DFT results

HSE06@PBE predicts that the InGaAl2N4(11-20) surface (space group P3m1, #156) (8.1 Å film) has a computed band gap of 2.29 eV. DFT-PBEsol gives the Sc3InN4(11-20) surface (space group R-3m, #166) (8.0 Å film) a computed band gap of 0.47 eV. HSE06@PBE gives SnSi3 (space group Pmn21, #31) a computed band gap of 0.73 eV. DFT-PBE predicts that the Sn2Si3C2Ge3(010) surface (space group Cm, #8) (3.8 Å film) has a computed band gap of 0.82 eV. DFT-PBE predicts that GaAlN2 (space group Cm) has a computed band gap of 2.77 eV. DFT (LDA) gives rock salt indium nitride (remark: doubtful: so small a gap may close between the k-points) a computed band gap of 0.09 eV. When InN (P63mc) is measured, the band gap is 0.7 eV (photoluminescence). DFT-HSE06 predicts that the (100) surface of Al5P4As (space group I-4) (8.8 Å film) has a computed band gap of 1.19 eV. DFT-r2SCAN gives the Ba2PdO3(100) surface (space group Immm, #71) (5.8 Å film) a computed band gap of 0.00 eV. HSE06@PBE predicts that the (001) surface of GeSiO4 (space group P-421m) (5.6 Å film) has a computed band gap of 4.72 eV. HSE06@PBE gives Bi3SbTe6 (space group Pm, #6) a computed band gap of 0.70 eV. optB88-vdW predicts that a two-dimensional crystal of Hf4S3Se5 (space group Cm, #8) (1 layer) has a computed band gap of 0.67 eV. HSE06@PBE predicts that the (0001) surface of β-Ge3N4 (space group P63/m) (4.6 Å film) has a computed band gap of 1.55 eV. DFT (LDA) gives a two-dimensional crystal of BiSbI6 (space group P312, #149) (2 layers) a computed band gap of 2.03 eV. HSEsol gives SnGeSi2O8 (space group P1, #1) a computed band gap of 4.69 eV. HSE06@PBE predicts that a two-dimensional crystal of MoSeTe (space group P-3m1, #164) (2 layers) has a computed band gap of 1.49 eV. DFT (LDA) predicts that GaAl2AsSb2 (space group P3m1) (remark: doubtful: the gap is so narrow that the bands may be crossed or inverted) has a computed band gap of 0.05 eV. B3LYP gives zinc telluride a computed band gap of 2.33 eV. Measurements on it find a band gap of 2.25 eV (cubic, 300 K). DFT-r2SCAN predicts that LuAP (space group R3c, #161) has a computed band gap of 6.05 eV. AM05 gives MgZnO2 (space group R-3m, #166) a computed band gap of 2.78 eV. As measured, MgZnO2 (alloy, P63mc) has a band gap of 4.5 eV (film). HSE06@PBE predicts that InGa5N6 (space group Cm, #8) has a computed band gap of 2.42 eV. HSE06@PBE gives a two-dimensional crystal of 2H-tungsten ditelluride (space group P63/mmc, #194) (2 layers) a computed band gap of 1.43 eV. Measurements on WTe2 (1T' monolayer, Pmn21) find a band gap of 0.06 eV (monolayer, film, ARPES). DFT-HSE06 predicts that SnSi3Ge4 (space group P-43m, #215) has a computed band gap of 0.74 eV. PBE0@PBE predicts that the (100) surface of HfMoO5 (space group Pmn21) (3.8 Å film) has a computed band gap of 4.91 eV. DFT-HSE06 predicts that ZrTiO4 (space group Pmmm) has a computed band gap of 3.32 eV. In the lab, ZrTiO4 (alloy, Pbcn) shows a band gap of 3.65 eV (diffuse reflectance at room temperature). optB88-vdW gives pyrite-type palladium diarsenide a computed band gap of 0.00 eV. DFT-PBEsol predicts that the (010) surface of AlAsN2O (space group Cc) (8.7 Å film) has a computed band gap of 2.12 eV. DFT-PBE predicts that TlScF4 (space group P4/mmm, #123) has a computed band gap of 4.47 eV. DFT-PBEsol gives the Ba2LaTaO6(010) surface (space group C2/m, #12) (9.1 Å film) a computed band gap of 2.15 eV. DFT-PBE predicts that the ScTaC2(11-20) surface (space group R-3m, #166) (7.9 Å film) has a computed band gap of 0.00 eV. HSE06@PBE predicts that InGaN2 (space group Pm, #6) has a computed band gap of 1.20 eV. In the lab, In0.5Ga0.5N (alloy, wurtzite, P63mc) shows a band gap of 1.75 eV (film, 295 K, optical absorption). DFT-PBE gives the wurtzite aluminum arsenide(11-20) surface (6.1 Å film) a computed band gap of 1.01 eV. When bulk AlAs (F-43m) is measured, the band gap is 2.16 eV (298 K). revPBE+D3(BJ) predicts that vacancy-ordered double perovskite rubidium hexabromostannate has a computed band gap of 1.35 eV.